Calculated properties

Q: What does RPBE give for Ta (space group Im-3m)?
A: The volume is 18.6 Å³/atom.
Measurements on it find a volume of 18.06 Å³/atom (diffraction).

Task: estimate the rev-vdW-DF2 result for tetragonal ZnZr2 (space group I4/mmm, no. 139) (remark: has imaginary modes).
Answer: volume 20.1 Å³/atom

Task: estimate the rev-vdW-DF2 result for fluorite-type platinum dialuminide.
Answer: volume 17.4 Å³/atom
In the lab, PtAl2 (Fm-3m) shows a volume of 17.20 Å³/atom (diffraction).

Task: estimate the rev-vdW-DF2 result for VF3 (space group R-3c) (remark: open d shells are described poorly without a U).
Answer: volume 12.4 Å³/atom
In experiments on it, the volume is 12.95 Å³/atom (diffraction).